First-principles data

Q: What does HSE06@PBE give for SnZnO2 (tin zinc oxide) in P4mm?
A: The computed VBM–CBM gap is 2.2 eV.

Task: estimate the r²SCAN result for InAl3N4 (indium aluminum nitride) in Cm.
Answer: ⟨d⟩ from the In site to its 4 NNs 2.099 angstrom

Task: estimate the Stillinger-Weber (force field) result for CdZn3S2Se2 in P3m1.
Answer: atomic volume 22 Å³/atom

Task: estimate the HSE06 result for MoCrO6 (molybdenum chromium oxide) in Amm2 (+1.5% biaxial strain in the (001) plane).
Answer: computed minimum direct band gap 3.348 eV

Q: What does PBE+D3(BJ) give for TiSeTe in P-3m1 (+2% biaxial strain in the (0001) plane, other dimensions held)?
A: The energy difference ΔE with respect to the unstrained lattice is 5.758 meV per atom and the average in-plane normal stress (+ tensile, − compressive) is 2.372 GPa.

Q: What does LDA give for WMoGe2Si2 in Cmmm (+0.75% shear strain between [100] and [010])?
A: The electronic density of states near the Fermi level (within about 0.2 eV) is 0.179 states/eV per atom.

Task: estimate the WC result for Ga4P3As in Cm.
Answer: computed minimum direct band gap 1.028 eV

Task: estimate the PBEsol result for InGaAlN3 (indium gallium aluminum nitride) in P3m1.
Answer: length of lattice vector a 3.264 angstrom, lattice parameter c 16.07 angstrom, crystal density 5.678 g/cm³ and mean distance to the closest neighbouring atom 1.947 angstrom

Q: What does PET-OMat-S (machine-learned potential) give for Ti5MoC6 in C2/m?
A: The formation energy from the elements is -0.8 eV per atom.

Task: estimate the LAK result for K2BaGeO4 in I-4.
Answer: CBM effective mass 0.43 m0

Task: estimate the r²SCAN result for HfNbAlC in P-3m1.
Answer: length of lattice vector a 3.180 angstrom, lattice parameter c 14.14 angstrom, crystal density 8.327 g/cm³ and mean distance to the closest neighbouring atom 2.384 angstrom

Q: What does r2SCAN+rVV10 give for TaMoSe2Te2 in P3m1?
A: The electronic density of states near the Fermi level (within about 0.2 eV) is 0.469 states/eV per atom.

Task: estimate the PBE result for L12 Mg3Sn.
Answer: electronic density of states near the Fermi level (within about 0.2 eV) 0.407 states/eV per atom, Hill-averaged shear modulus GH 23.14 GPa, isotropic Young's modulus in the Voigt–Reuss–Hill (VRH) scheme 58.86 GPa, C11 77.43 GPa, C12 25.71 GPa and C44 21.49 GPa

Q: What does PBE+D3(BJ) give for rhombohedral molybdenum disulfide (at 1 GPa)?
A: The atomic volume is 17 Å³/atom.
In the lab, MoS2 (R3m) at ambient pressure shows a volume of 17.73 Å³/atom (diffraction).

Q: What does rVV10 give for HfTa3CN3 in Amm2?
A: The electronic density of states near the Fermi level (within about 0.2 eV) is 0.293 states/eV per atom.

Task: estimate the PBEsol result for CoRu3Ni2Si3 in I-4m2.
Answer: electronic density of states near the Fermi level (within about 0.2 eV) 1.088 states/eV per atom, spin polarization ratio near the Fermi energy -17.80 % and maximum local spin moment 0.862 μ_B

Task: estimate the r2SCAN+D3(BJ) result for CuSnO2 (copper tin oxide) in P4mm (-2% uniaxial strain along [100]).
Answer: electronic density of states near the Fermi level (within about 0.2 eV) 0.356 states/eV per atom and average Fermi velocity 3.909 10⁵ m/s

Task: estimate the PBEsol result for Na3AgO (sodium silver oxide) in Pm-3m (-1.6% biaxial strain in the (001) plane).
Answer: lowest zone-centre optic mode frequency (negative when imaginary) 88.46 cm-1

Task: estimate the PBE result for Mg3SSe2 in P3m1 (-0.5% uniaxial strain along [11-20]).
Answer: energy difference ΔE with respect to the unstrained lattice 0.105 meV per atom and σ (uniaxial, tension positive) -0.251 GPa

Q: What does r²SCAN give for InCrF5 (indium chromium fluoride) in Cmcm?
A: The maximum local spin moment is 3.780 μ_B.

Task: estimate the PBEsol result for MgCd2ZnSe4 (magnesium cadmium zinc selenide) in Amm2 (-1.2% uniaxial strain along [100]).
Answer: length of lattice vector a 4.144 angstrom, lattice parameter b 8.409 angstrom, lattice parameter c 11.96 angstrom, crystal density 5.023 g/cm³, mean distance to the closest neighbouring atom 2.519 angstrom and shortest Cd–neighbor distance in the first coordination shell 2.611 angstrom

Task: estimate the MACE-MPA-0 (machine-learned potential) result for Al3PAsSb in Cm (remark: without LO-TO splitting).
Answer: maximum zone-center phonon frequency (no LO-TO splitting) 391 cm-1

Task: estimate the MACE-MPA-0+D3(BJ) (machine-learned potential) result for body-centered tetragonal zinc oxide.
Answer: bulk modulus B 118 GPa
Experimentally, ZnO (P63mc) has a bulk modulus of 143 GPa.

Task: estimate the PBE result for Nb4W3Mo intermetallic in Pm (-1.5% biaxial strain in the (001) plane).
Answer: electronic density of states near the Fermi level (within about 0.2 eV) 0.619 states/eV per atom, energy difference ΔE with respect to the unstrained lattice 7.203 meV per atom and average in-plane normal stress (+ tensile, − compressive) -4.467 GPa